We ran TASK on the (100) trinickel silicide surface (I4/mmm) (3.5 Å film) and found that its work function is 4.24 eV.
We ran HSE on substitutional niobium on the indium site (NbIn) in wurtzite indium phosphide (P63mc) (1 in 18) and found that its calculated maximum gap around the Fermi energy is 0.982 eV, its calculated gap between the highest occupied and lowest unoccupied levels is 0.982 eV, its M_tot per cell is 2 Bohr magnetons and its maximum local spin moment is 1.243 Bohr magnetons. In the lab, InP (P63mc) shows a band gap of 1.42 eV (nanostructure, 300 K, photoluminescence).
When Se substituting for Br (site 3 of 4) in Sc7CBr12 (R3) (1 in 24) is calculated with r²SCAN, the substitution energy is 0.54 eV.
We ran GGA-PBEsol on the (001) GeSiO4 surface (P21/c) (7.0 Å film) and found that its calculated bandgap energy is 2.84 eV.